Zr₃AlC (Cmcm)
functional: GGA-PBEsol
ΔEf: -0.63 eV atom⁻¹

Ca2PtRhO6 (P21/c)
functional: r²SCAN
ΔEf: -1.81 eV atom⁻¹

TiCu4 (Pnma), no spin
functional: r²SCAN
ΔEf: -0.09 eV atom⁻¹
experiment: TiCu4 (Pnma): formation enthalpy -27.65 kJ/mol (calorimetry)

MgTe₂ (P3̄m1)
functional: vdW-DF3-opt2
ΔEf: -0.33 eV atom⁻¹

Li₃Au (Fm3̄m)
functional: r2SCAN+rVV10
ΔEf: -0.35 eV atom⁻¹

Ca₂MgO₃ (P3̄m1)
functional: HSE
ΔEf: -2.85 eV atom⁻¹

PaPt3 (P63/mmc)
functional: r²SCAN
ΔEf: -1.10 eV atom⁻¹

Nb2CS MAX phase (P63/mmc)
functional: r²SCAN
ΔEf: -0.94 eV atom⁻¹

Co3ZnC (Pm-3m)
functional: r²SCAN
ΔEf: 0.11 eV atom⁻¹

Bi3ScO6 (Iba2)
functional: r²SCAN
ΔEf: -1.84 eV atom⁻¹

chalcopyrite MgSiP₂ (I4̄2d)
functional: r2SCAN+rVV10
ΔEf: -0.52 eV atom⁻¹

SrLaH5 (I41md)
functional: r²SCAN
ΔEf: -0.67 eV atom⁻¹

TiAu₃ (Pmmn)
functional: r²SCAN
ΔEf: -0.36 eV atom⁻¹

Ba₅SnMo₄O₁₈ (C2)
functional: HSE
ΔEf: -2.40 eV atom⁻¹

TlAgS2 (I-42d)
functional: r²SCAN
ΔEf: -0.23 eV atom⁻¹

Sr₈Pd₂₃MoO₃₂ (I4̄m2)
functional: r²SCAN
ΔEf: -1.33 eV atom⁻¹

BiSb₃O₄Br₄ (Amm2)
functional: r2SCAN+rVV10
ΔEf: -1.16 eV atom⁻¹

Cs₁₂Pb₁₁AlBr₂₄Cl₁₂ (Cm)
functional: HSEsol
ΔEf: -1.46 eV atom⁻¹

AgSn₁₅Te₁₆ (Im3̄m)
functional: r2SCAN+rVV10
ΔEf: -0.27 eV atom⁻¹

SrCa₂₃Ti₄O₃₂ (Cmmm)
functional: r2SCANh
ΔEf: -3.28 eV atom⁻¹

Te2SeO7 (Pmn21)
functional: r2SCAN+rVV10
ΔEf: -0.95 eV atom⁻¹

Y₃Ni (Pnma)
functional: r²SCAN
ΔEf: -0.20 eV atom⁻¹

MgGeTeO₆ (P321)
functional: r²SCAN
ΔEf: -1.79 eV atom⁻¹

Zn₂(BO₃)(OH) (P2₁)
functional: r2SCAN+rVV10
ΔEf: -1.85 eV atom⁻¹
experiment: formation enthalpy -3030 kJ/mol for Zn4B2H2O8 (powder, solution calorimetry in hydrochloric acid)